Computed values

Task: estimate the r2SCAN result for Ho2RhIn8 (No. 123).
Answer: electric field gradient Vzz at Rh 0.20 ×10²¹ V/m² and EFG asymmetry parameter η at the Rh site 0.00

Task: estimate the r²SCAN+rVV10 result for SrSiAs2 (C2/c).
Answer: computed Eg (direct) 1.13 eV

Task: estimate the r²SCAN+rVV10 result for C10H6I2 (No. 9).
Answer: energy offset between the first and second valence bands 0.09 eV

Q: What does r2SCAN give for Ti3NiRh2GaAl2 (No. 38)?
A: The Ti 3d electron count per atom (filled states) is 2.8, the titanium 3d band centre (filled states only, Fermi level at zero) is -2.10 eV, the Ni 3d electron count per atom (filled states) is 8.9, the nickel 3d band centre (filled states only, Fermi level at zero) is -2.31 eV, the Rh 4d electron count per atom (filled states) is 8.3 and the rhodium 4d band centre (filled states only, Fermi level at zero) is -3.28 eV.

Q: What does r2SCAN give for Ag6IF12 (No. 148)?
A: The total ms (with SOC) is 0.96 μB per formula unit.

Task: estimate the r²SCAN+rVV10 result for TlS3Br (No. 2).
Answer: computed direct band gap with SOC 1.93 eV

Q: What does r2SCAN give for SrPt2Al (No. 62)?
A: The hyperbolic spectral bandwidth Δ(ħω) is 0.00 eV and the mean imaginary part of the interband dielectric function from 800 to 2500 nm is 33.

Q: What does r²SCAN + SOC give for Rb3TiF7 (No. 127)?
A: The r2SCAN gap with SOC is 3.66 eV.

Task: estimate the r²SCAN + SOC result for Cs2P3 (No. 70).
Answer: spin splitting ΔEVB 0.00 meV, valence-band spin-splitting coefficient α 0.00 eV Å, spin-splitting energy ΔE (CB) 0.00 meV and CB spin-splitting coefficient α 0.00 eV Å

Task: estimate the r2SCAN result for MoFe4Ir15 (No. 123).
Answer: net spin moment 0.00 μB per atom

Q: What does r²SCAN+rVV10 give for TlIn2GaSe4 (No. 23)?
A: The electric field gradient Vzz at Se is -17.0 ×10²¹ V/m² and the EFG asymmetry parameter η at the Se site is 0.61.

Q: What does r2SCAN give for Ti4Ir2Pt3 (C2/m)?
A: The resistivity × MFP, worst axis is 23.9 ×10⁻¹⁶ Ω m² and the spin polarization of the current is -7 %.

Q: What does r2SCAN give for Ca5Ag2In (No. 140)?
A: The DOS(EF) is 0.57 per eV per atom.

Q: What does r2SCAN give for Sr3Mg8Zn3 (Immm)?
A: The reflectivity at 450 nm is 68 %, the reflectivity at 550 nm is 74 %, the reflectivity at 633 nm is 74 % and the reflectivity at 650 nm is 74 %.

Task: estimate the r2SCAN result for La3Pd2Zn2Ge4 (No. 71).
Answer: σ_abs/V for a small spherical nanoparticle in water at λ = 400–700 nm 13 μm²/μm³ and σ_abs/V for a small spherical nanoparticle in water at λ = 700–1350 nm 6.0 μm²/μm³

Task: estimate the r2SCAN result for Ca3Ag8Au (No. 160).
Answer: average atomic basin volume of calcium from Bader analysis 14.7 Å^3, average atomic basin volume of silver from Bader analysis 22.3 Å^3 and average atomic basin volume of gold from Bader analysis 27.9 Å^3

Q: What does r²SCAN+U give for Ac2FeSbO7 (No. 74)?
A: The abs(m_spin) on Fe (SOC) is 4.05 μB.

Task: estimate the r²SCAN+rVV10 result for Cs5In(P2Se6)2 (No. 84).
Answer: electron DOS effective mass 0.80 mₑ, effective density of states in the conduction band at 300 K 1.8e+19 cm^-3, energy separation between the two lowest conduction bands 0.19 eV, hole effective mass mh* 1.8 mₑ, m*_DOS,h 2.3 mₑ and effective density of states in the valence band at 300 K 9e+19 cm^-3

Q: What does r2SCAN give for LaHgO2Br (No. 11)?
A: The electric field gradient Vzz at La is -18.7 ×10²¹ V/m², the EFG asymmetry parameter η at the La site is 0.06, the magnitude of CQ(La) is 93.2 MHz, the highest-frequency La NQR line is 20.0 MHz, the electric field gradient Vzz at Br is 9.87 ×10²¹ V/m² and the EFG asymmetry parameter η at the Br site is 0.36.

Task: estimate the r2SCAN result for Ti3Co2Ni (P-3m1).
Answer: average atomic basin volume of titanium from Bader analysis 10.0 Å^3, average atomic basin volume of cobalt from Bader analysis 16.9 Å^3 and average atomic basin volume of nickel from Bader analysis 16.6 Å^3

In the lab, BaEr2NiO5 (Immm) shows a volume of 13.54 Å³/atom (diffraction).
Q: What does r²SCAN+U give for BaEr2NiO5 (No. 71)?
A: The V/N is 13.4 Å³/atom.

Q: What does r2SCAN give for Cu2Ag3Au4 (No. 12)?
A: The average atomic basin volume of copper from Bader analysis is 12.1 Å^3, the average atomic basin volume of silver from Bader analysis is 15.5 Å^3 and the average atomic basin volume of gold from Bader analysis is 18.7 Å^3.

Task: estimate the r2SCAN result for Zr5TaGe4 (No. 83).
Answer: resistivity × MFP, worst axis 16.6 ×10⁻¹⁶ Ω m²

Task: estimate the r²SCAN+U result for NaGe2VO6 (No. 15).
Answer: hydrostatic pressure coefficient of the energy gap 4.9 meV/GPa, computed change in band gap per unit volumetric strain -0.45 eV, computed aV (lowest direct gap) -0.45 eV, relative change in magnetic moment per unit volumetric strain, (dM/M)/(dV/V) 0.10 and inverse volume compressibility 91.8 GPa

Task: estimate the r2SCAN result for LaNi2SnSb (No. 129).
Answer: ε2^inter(3 eV) 11 and ε2^inter(5 eV) 7.3

Task: estimate the r2SCAN result for Ba3AlSi2 (No. 14).
Answer: electric field gradient Vzz at Al 4.46 ×10²¹ V/m², EFG asymmetry parameter η at the Al site 0.55, magnitude of CQ(Al) 15.8 MHz and highest-frequency Al NQR line 4.51 MHz

Task: estimate the HSE06 result for rubidium calcium carbonate fluoride (No. 189).
Answer: computed band gap 6.20 eV

Q: What does r²SCAN+U give for K4NiO4 (No. 137)?
A: The me* is 16.00 mₑ.

Task: estimate the r²SCAN+U+rVV10 result for Tl3WBr2Cl6 (P-1).
Answer: dNN(W–Cl) 2.29 Å, dNN(Tl–Cl) 3.17 Å and dNN(Tl–Br) 3.18 Å

Q: What does r2SCAN give for Au3Cd (No. 221)?
A: The incompressibility is 132 GPa.

Task: estimate the r²SCAN+rVV10 result for Li3Ba2CdBi4 (No. 115).
Answer: real part of the relative permittivity at 633 nm 9.0 and dielectric loss factor ε″ at 633 nm wavelength 7.3

Q: What does r2SCAN give for Ni3Zn2Sn2 (No. 160)?
A: The ε2^inter(3 eV) is 11 and the ε2^inter(5 eV) is 11.